Computed values

- cubic TiNiSi in F-43m, -2.4% biaxial strain parallel to (110): DFT (PBE) lowest optical-branch frequency at the BZ center (negative for an imaginary mode) 297.3 cm⁻¹
- WMoS4 in P-6m2, -1% uniaxial strain along [11-20]: optB88-vdW theoretical VBM–CBM gap 0.91 eV; vs experiment: unstrained WMoS4 (alloy, P63/mmc): band gap = 1.4 eV (photoluminescence at ambient conditions)
- trigonal Ni5Cu3In4 in P3m1: DFT (PBEsol) formation energy -0.05 eV per atom
- tetragonal Sr2TiVO6 in P4/mmm: SCAN (remark: doubtful: it includes the strain energy of another functional's geometry) formation energy -3.31 eV per atom
- monoclinic GeSi2N4 in P2_1/m, +1% biaxial strain parallel to (001): HSE06@PBE theoretical minimum direct band gap 5.525 eV
- HfCoSi in F-43m: DFT (PBEsol) (remark: doubtful: it includes the strain energy of another functional's geometry) formation energy -0.60 eV per atom
- BeTe3 in P-421m: DFT (PBEsol) calculated density 5.602 g/cm3, average nearest-neighbor distance 2.660 Å, lattice parameter a 7.164 Å, c-axis lattice parameter 4.526 Å, mean distance between the beryllium site and the 14 closest atoms 3.834 Å
- orthorhombic VTaSe4 in Cmmm, uniaxial strain ε = +1.5% along [001]: DFT (PBE) DOS within ~0.2 eV of EF 0.686 states/eV per atom, near-EF spin polarization 75.03 %, highest spin moment of any atom 1.639 Bohr magnetons, strain energy Es 0.857 meV/atom, axial stress under uniaxial loading (tensile positive) 0.941 GPa
- trigonal HfSiC2 in P3m1, -0.5% biaxial strain parallel to (11-20): PBE+SOC CBM effective mass 0.55 m0
- TiS2, nanosheet: HSE06 hybrid DFT theoretical minimum direct band gap 1.177 eV
- tetragonal Pb2TiMoO6 in I4/m: DFT (PBEsol) formation energy -2.01 eV per atom
- tetragonal Al5GaN6 in P4/mmm: BLYP (remark: doubtful: it includes the strain energy of another functional's geometry) formation energy -1.15 eV per atom
- cubic In2O in Pn-3m: DFT (PBE) DOS within ~0.2 eV of EF 0.530 states/eV per atom
- tetragonal LaTaO4 in P-4m2: DFT (PBE) (remark: doubtful: it includes the strain energy of another functional's geometry) formation energy -2.84 eV per atom
- tetragonal ordered Ba0.5Ca0.5F2 in P4/mmm: TPSS theoretical VBM–CBM gap 6.86 eV
- orthorhombic W2MoO9 in Cmmm, uniaxial strain ε = +0.75% along [010]: DFT (PBE) lattice parameter a 7.448 Å, lattice constant b 12.99 Å, c-axis lattice parameter 3.828 Å, calculated density 5.450 g/cm3, average nearest-neighbor distance 1.917 Å, distance from oxygen to the closest atom in its first coordination shell 1.914 Å
- Y2Zr2O7 pyrochlore: SevenNet-0 (machine-learned potential) formation energy -3.44 eV per atom; vs experiment: Y2Zr2O7 (Fm-3m): formation enthalpy = -985.18 kcal/mol (298 K)
- orthorhombic AgMg2GaSe4 in Pmn2_1, +2.4% biaxial strain parallel to (010): r2SCAN+D4 theoretical minimum direct band gap 1.889 eV
- hexagonal NbN in P6_3mc: WC DOS within ~0.2 eV of EF 0.293 states/eV per atom, mean carrier speed at the Fermi energy 3.259 10⁵ m/s
- rhombohedral ordered Mg0.2Zn0.8S0.8Se0.2 in R3m: DFT (PBEsol) formation energy -0.89 eV per atom
- SnSi4C5 in R3m, +3% biaxial strain in the (0001) plane, other dimensions held: GFN1-xTB (tight binding) CBM effective mass 0.66 m0
- face-centered cubic Ag: DFT-LDA bulk modulus B0 135 GPa; vs experiment: bulk modulus = 103.6 GPa (single crystal, from (C11+2C12)/3, ultrasonic)
- cubic ordered Mg0.75Zn0.25O in Pm-3m, applied [001]–[110] shear of +2.25%: DFT (PBE) strain energy Es 1.983 meV/atom, shear component of the stress tensor 2.838 GPa
- monoclinic In6Se7 in P2_1/m: r2SCAN meta-GGA volume 26.4 Å^3/atom; vs experiment: In6Se7 (P21): volume = 25.55 Å³/atom (diffraction)
- monoclinic MgGeO3 in C2/m, +1.5% strain along the [100] axis, no transverse cell relaxation: DFT (PBE) CBM effective mass 0.34 m0
- ZrHfO4 in P-4m2, at 12 GPa: DFT-LDA theoretical VBM–CBM gap 4.12 eV
- rhombohedral InGaZnO4 in R3m, -0.75% biaxial strain parallel to (0001): HSE03 theoretical VBM–CBM gap 2.57 eV; vs experiment: unstrained InGaZnO4 (R-3m): band gap = 3.27 eV (powder, optical gap)
- tetragonal Li2SrSnS4 in I-42m, uniaxial strain ε = -1.2% along [100]: GW (G0W0@PBE) theoretical minimum direct band gap 3.945 eV; vs experiment: unstrained Li2SrSnS4 (I-42m): band gap = 3.1 eV (powder, optical absorption edge)
- monoclinic ZrMoS5 in Pm: MS2 DOS within ~0.2 eV of EF 0.331 states/eV per atom
- Zn4SSe3 in Cm: DFT (PBE) mean distance between the zinc site and the 4 closest atoms 2.454 Å
- AsSb3Se3Te3 in R3m: GW (G0W0@PBE) (remark: doubtful: the step to a band edge, which was taken from another method's bands, may not hold here) theoretical minimum direct band gap 0.308 eV
- rhombohedral In3Ga4P2As5 in R3m: r2SCAN meta-GGA lattice parameter a 4.097 Å, c-axis lattice parameter 70.57 Å, calculated density 5.146 g/cm3, average nearest-neighbor distance 2.464 Å